First-principles data

Within PET-OMat-S (machine-learned potential), BaSrNi6 in R-3m (at 2 GPa) is found to have an average volume per atom of 18.4 Å^3/atom.
InSb$_{2}$Al$_{2}$P$_{5}$ in No. 20 was studied in r²SCAN, where its ρ$_{calc}$ equals 3.727 g/cm^3, its mean nearest-neighbour (NN) spacing equals 2.458 Å, its length of lattice vector a equals 5.713 Å, its b lattice parameter equals 30.76 Å, its unit-cell parameter c equals 5.753 Å and its average nearest-neighbor distance at the 4-coordinate Sb site equals 2.722 Å.
ordered W$_{0.75}$Mo$_{0.25}$O$_{3}$ in No. 47 (-0.8% biaxial strain in the (010) plane) was studied in r²SCAN (remark: doubtful), where its m$_{e}$* equals 0.26 m_0.
Within rev-vdW-DF2, SbAs in Pmma (Pmma order with 33% unlike pairs) is found to have a computed bandgap energy of 0.00 eV. When SbAs (R3m) is measured, the band gap is 0 eV (metallic, no gap).
Cu$_{3}$CoPtNi in No. 99 was studied in SevenNet-l3i5 (machine-learned potential), where its G$_{Hill}$ equals 47.67 GPa, its Young's modulus (Voigt–Reuss–Hill average) equals 130.1 GPa, its stiffness matrix element C11 equals 254.2 GPa, its stiffness matrix element C12 equals 112.4 GPa, its stiffness matrix element C13 equals 154.8 GPa and its stiffness matrix element C33 equals 153.6 GPa.
Within r²SCAN, TiBi$_{2}$FeO$_{6}$ in No. 148 is found to have a ΔH$_{f}$ of -1.91 eV/atom.
wolframite-type MgWO$_{4}$ (-1% uniaxial strain along [010]) was studied in HSE06+BSE, where its lowest direct exciton binding energy equals 1.156 eV, its optical gap (lowest bright exciton) equals 4.028 eV and its BSE refractive index at 589 nm equals 2.196. As measured, unstrained MgWO4 (P2/c) has a refractive index of 2.2027 (at 633 nm, greatest principal value, prism coupler).
Within r²SCAN, Sr$_{3}$Zn$_{4}$Si$_{2}$ in No. 12 is found to have an average volume per atom of 24.2 Å^3/atom.
orthorhombic MnAl$_{6}$ (-0.75% uniaxial strain along [001]) was studied in TM, where its near-Fermi-level density of states (DOS, window half-width ≈ 0.4 eV) equals 0.348 states/eV per atom, its energy relative to the unstrained structure equals 0.467 meV/atom and its uniaxial normal stress (compression negative) equals -1.366 GPa.
SrCu$_{2}$Se$_{2}$ in No. 15 was studied in GGA-PBEsol (remark: without LO-TO splitting), where its maximum zone-center phonon frequency (no LO-TO splitting) equals 264 cm^-1.
Heusler MnCo2Si in Fm-3m (-2.4% biaxial strain in the (001) plane) was studied in TM, where its near-Fermi-level density of states (DOS, window half-width ≈ 0.2 eV) equals 0.305 states/eV per atom, its average Fermi velocity equals 5.073 10⁵ m/s, its electron spin polarization in an energy window around E$_{F}$ equals 100 %, its maximum local spin moment equals 2.941 μB, its energy relative to the unstrained structure equals 14.44 meV/atom and its half-trace of the in-plane stress tensor (compression negative) equals -8.497 GPa. Experimentally, unstrained MnCo2Si (L21, Fm-3m) has an ordered moment of 3.6 μB (for Mn).
CrRhNi$_{2}$ in No. 22 was studied in MACE-MPA-0 (machine-learned potential), where its bulk modulus B$_{0}$ equals 210 GPa.
CaSc2Ni in P4/mmm was studied in MACE-MPA-0 (machine-learned potential), where its G$_{Hill}$ equals 24.53 GPa, its Young's modulus (Voigt–Reuss–Hill average) equals 63.11 GPa, its stiffness matrix element C11 equals 102.6 GPa, its stiffness matrix element C12 equals 23.28 GPa, its stiffness matrix element C13 equals 29.01 GPa and its stiffness matrix element C33 equals 77.42 GPa.
V$_{2}$Re$_{7}$ in No. 164 was studied in optB88-vdW (remark: doubtful: it includes the strain energy of another functional's geometry), where its ΔH$_{f}$ equals -0.02 eV/atom.
CsGeBiCl$_{6}$ in No. 149 was studied in HISS, where its average volume per atom equals 36.7 Å^3/atom.
Within TM, β-MoGe$_{2}$ (-0.8% uniaxial strain along [110]) is found to have a computed bandgap energy of 0.00 eV. Experiment gives unstrained MoGe2 (phase not stated) a band gap of 0 eV (metallic, no gap).